{"compound": "CaIn2SnO6", "space_group": "R3", "system": "at 3 GPa", "method": "hybrid DFT (HSE06)", "lowest optical phonon at the zone centre (negative if imaginary) [cm⁻¹]": 138.4}
{"compound": "InGaS2", "space_group": "I4/mcm", "system": "on the lattice of InAlS2", "method": "DFT-PBEsol", "density of states within about 0.2 eV of the Fermi level [states/eV per atom]": 0.064}
{"compound": "alpha-quartz SiO2", "space_group": "P3221", "system": "+1.5% uniaxial strain along [0001], other dimensions held", "measured": "unstrained SiO2 (P42/mnm): optical gap 8.75 eV (single crystal, 290 K, optical absorption threshold)", "method": "hybrid DFT (HSE06)", "calculated smallest direct gap [eV]": 8.057}
{"compound": "Ba2NiSeO6", "space_group": "Fm-3m", "method": "hybrid DFT (HSE06)", "remark": "not the ground state", "volume [Å³ per atom]": 12.5}
{"compound": "Ga5AlP4Sb2", "space_group": "Pmm2", "method": "PBE0", "calculated band gap [eV]": 1.70}
{"compound": "MgPb2SnSe4", "space_group": "C2/m", "method": "hybrid DFT (HSE06)", "lattice constant a [Å]": 14.05, "lattice constant b [Å]": 4.209, "lattice constant c [Å]": 7.337, "density [g/cm³]": 6.790, "mean distance to the nearest neighbour [Å]": 2.873, "β of the conventional cell [°]": 100.3}
{"compound": "Cs2NaLiTeSe", "space_group": "I212121", "method": "PBEsol+D3(BJ)", "formation energy [eV per atom]": -1.12}
{"compound": "VRu5", "space_group": "Cmmm", "method": "DFT (LDA)", "density of states within about 0.2 eV of the Fermi level [states/eV per atom]": 1.095}
{"compound": "TbFCl2", "space_group": "C2/c", "method": "SevenNet-0 (machine-learned potential)", "formation energy [eV per atom]": -2.93}
{"compound": "Sc4Pd3PtBi4", "space_group": "P-43m", "method": "PET-OMat-S (machine-learned potential)", "formation energy [eV per atom]": -0.82}
{"compound": "Mg3PtAu2", "space_group": "P4/mmm", "method": "DFT (r2SCAN)", "density of states within about 0.2 eV of the Fermi level [states/eV per atom]": 0.280, "Drude plasma energy (mean over directions) [eV]": 7.681, "Drude plasma energy (in the basal plane) [eV]": 7.960, "Drude plasma energy (along c) [eV]": 7.089, "resistivity times mean free path, ρλ (mean over directions) [10⁻¹⁶ Ω m²]": 9.867, "resistivity times mean free path, ρλ (in the basal plane) [10⁻¹⁶ Ω m²]": 8.988}
{"compound": "Pd4PtAg4", "space_group": "I4/mmm", "method": "DFT-PBEsol", "transverse speed of sound in a polycrystal [km/s]": 2.112, "elastic Debye temperature [K]": 284.1}